When tetragonal AgTaO$_3$ is calculated with r2SCAN meta-GGA, the V/N is 12.2 Å³ per atom. When AgTaO3 (R3c) is measured, the volume is 12.10 Å³/atom (diffraction).

We ran HSE06 hybrid DFT on Bi2InS4Cl in C2/m (remark: doubtful: it relaxed to a cell whose proportions differ from the given one's by over 8%) and found that its V/N is 25.4 Å³ per atom.

We ran SevenNet-0 (machine-learned potential) on zinc-blende CdSe and found that its V/N is 30.0 Å³ per atom. As measured, CdSe (P63mc) has a volume of 28.05 Å³/atom (diffraction).

We ran HSE06 hybrid DFT on Mg$_8$N$_4$HF$_3$ in R$\bar{3}$m, No. 166 and found that its V/N is 11.0 Å³ per atom.

We ran optPBE-vdW on intermetallic WCoPt$_2$ in Cmcm, No. 63 and found that its V/N is 14.5 Å³ per atom.

We ran HSE06 hybrid DFT on RbAgH2Br4 in I222 and found that its V/N is 29.5 Å³ per atom.

We ran r2SCAN meta-GGA on intermetallic NiAuSnBi in P3m1, No. 156 and found that its V/N is 21.0 Å³ per atom.

We ran DFT (PBEsol) on Sr2CuO3 in Immm and found that its V/N is 14.3 Å³ per atom. Measurements on Sr2CuO3 (Immm) find a volume of 14.54 Å³/atom (diffraction).

When ZrHf$_2$Se$_3$S$_3$ in Cm, No. 8 is calculated with rev-vdW-DF2, the V/N is 23.6 Å³ per atom.

When Mg$_2$Cd$_2$TeS$_3$ in Cm, No. 8 is calculated with MACE-MPA-0+D3(BJ) (machine-learned potential), the V/N is 26.2 Å³ per atom.

When intermetallic YPt$_2$Al in R$\bar{3}$m, No. 166 is calculated with r2SCAN+D3(BJ)+SOC, the V/N is 18.7 Å³ per atom.

When Sc$_3$AsS in P2$_1$/m, No. 11 is calculated with r2SCAN meta-GGA, the V/N is 20.4 Å³ per atom.

We ran MACE-MPA-0 (machine-learned potential) on the copper indium tin antimonide Cu$_4$In$_2$SnSb in Pm, No. 6 and found that its V/N is 18.7 Å³ per atom.

We ran DFT-LDA on PtGeS$_4$ in P2/m, No. 10 (remark: doubtful: it relaxed to a cell whose proportions differ from the given one's by over 8%) and found that its V/N is 17.8 Å³ per atom.

We ran PET-OMAD-S (machine-learned potential) on the barium magnesium lead germanide Ba$_4$Mg$_4$PbGe$_3$ in I4mm, No. 107 and found that its V/N is 29.2 Å³ per atom.

When Mg$_2$AlGa$_3$Ge$_2$N$_8$ in Cm, No. 8 is calculated with DFT (PBEsol), the V/N is 11.5 Å³ per atom.

We ran r2SCAN+D3(BJ)-ATM on V$_3$AsN in Cmcm, No. 63 and found that its V/N is 11.7 Å³ per atom.

When Ba$_2$CuO$_2$F$_2$ in I4/mmm, No. 139 is calculated with r2SCAN meta-GGA, the V/N is 16.0 Å³ per atom.

When the zinc indium tin antimonide ZnIn$_2$SnSb$_4$ in I$\bar{4}$2m, No. 121 is calculated with PET-MAD-S 1.6 (machine-learned potential), the V/N is 33.2 Å³ per atom.

When Ta3Mo13 in Pm-3m is calculated with r2SCAN+D3(BJ)-ATM, the V/N is 15.9 Å³ per atom.

When In$_4$AsP$_3$S$_8$Se$_8$ in C2, No. 5 is calculated with r2SCAN meta-GGA, the V/N is 27.2 Å³ per atom.

When Mg5Zr3Ta in Imm2 is calculated with HSEsol, the V/N is 21.7 Å³ per atom.

We ran r2SCAN meta-GGA on the nickel palladium platinum germanide NiPdPt$_6$Ge$_4$ in Pm, No. 6 and found that its V/N is 15.3 Å³ per atom.

We ran PET-OMAD-S (machine-learned potential) on Be2Zr in P6/mmm and found that its V/N is 13.4 Å³ per atom.

We ran r2SCAN meta-GGA on intermetallic VMoNi$_8$ in P4/m, No. 83 and found that its V/N is 11.1 Å³ per atom.

We ran r2SCAN meta-GGA on the potassium rubidium cadmium phosphide K$_3$RbCdP$_2$ in R3m, No. 160 and found that its V/N is 37.3 Å³ per atom.

When the francium niobium bromide Fr$_2$NbBr$_6$ in Fm$\bar{3}$m, No. 225 is calculated with r2SCAN+SOC, the V/N is 36.9 Å³ per atom.

We ran PET-MAD-S 1.6 (machine-learned potential) on Tl2HfBr2I4 in C2/m and found that its V/N is 38.0 Å³ per atom.

We ran SevenNet-0 (machine-learned potential) on tetragonal CrB and found that its V/N is 8.4 Å³ per atom. Experimentally, CrB (Cmcm) has a volume of 8.50 Å³/atom (diffraction).

We ran r2SCAN meta-GGA on In$_2$Ga$_3$P$_3$S$_3$ in Pmm2, No. 25 and found that its V/N is 23.2 Å³ per atom.

We ran MACE-MPA-0 (machine-learned potential) on MnCo3B2 in Fmm2 and found that its V/N is 8.7 Å³ per atom.

We ran r2SCAN+SOC on intermetallic La$_4$RuIr in Cmmm, No. 65 and found that its V/N is 32.9 Å³ per atom.